Simulation summary

Compound	Space group	Case	Method	Remark	Result	experiment
hcp Fe	P63/mmc	+1.12% shear strain between [1-100] and [11-20]	PET-OMat-S (machine-learned potential)	-	strain-induced change in total energy 0.567 meV atom⁻¹; shear component of the stress tensor 1.564 GPa	-
V3Co3AsP	C2, monoclinic	-	PBE	-	net spin moment 0.13 μB per atom	-
Na2TaNbO6	P4mm, tetragonal	-	r²SCAN	doubtful	CBM effective mass 0.45 m₀	-
PbSnO2	P4mm, tetragonal	+1% uniaxial deformation along [110]	rev-vdW-DF2	doubtful	hole effective mass (harmonic mean over directions) 1.838 m₀	-
ZrReS2Te2	P-6m2, hexagonal	-	PBE+D3(BJ)	-	atomic volume 21.8 Å³/atom	-
Fe3CoPdNi	P4mm, tetragonal	-	MACE-MPA-0 (machine-learned potential)	-	elastic stiffness coefficient c44 98.59 GPa; Poisson's ratio from the Hill-averaged bulk and shear moduli 0.335; polycrystalline longitudinal sound velocity 5.142 km s⁻¹; transverse acoustic velocity vT in polycrystalline form 2.563 km s⁻¹; Debye temperature from elastic wave velocities 369.3 K	-
h-BN	P63/mmc	started as P63/mmc	rev-vdW-DF2	-	Hill shear modulus 92.93 GPa; E_Hill 227.8 GPa; energy relative to the P-6m2 phase 2.37 meV atom⁻¹; Poisson's ratio from the Hill-averaged bulk and shear moduli 0.226	Young's modulus 35 GPa (hexagonal, ceramic, hot-pressed, perpendicular to pressing direction), Poisson's ratio 0.3 (hexagonal (h-BN)); BN (zincblende, F-43m): shear modulus 399 GPa (single crystal, Brillouin scattering)
Hf2N2S	P6_3/mmc, hexagonal	(0001)-plane biaxial strain: -1.5%	PBEsol	-	minimum optical phonon frequency ω_min at the Γ point (imaginary modes negative) 54.38 1/cm	-
ferroelectric LiNbO3	R3c	-1% uniaxial strain along [1-100]	r²SCAN	-	⟨ε⊥⟩ 0.240 %	-
HfNbSi4	F222, orthorhombic	-	PET-OMAD-S (machine-learned potential)	without LO-TO splitting	top zone-centre optical mode 385 1/cm	-
NiAl	R-3m, rhombohedral	+0.8% uniaxial deformation along [1-100]	MACE-MPA-0 (machine-learned potential)	-	atomic volume 12.5 Å³/atom	unstrained NiAl (Pm-3m): volume 11.96 Å³/atom (diffraction)
TiO2	P3_221, trigonal	-0.8% uniaxial deformation along [1-100]	PBEsol	-	strain-induced change in total energy 0.234 meV atom⁻¹; longitudinal stress in uniaxial tension (+) or compression (−) -0.396 GPa	-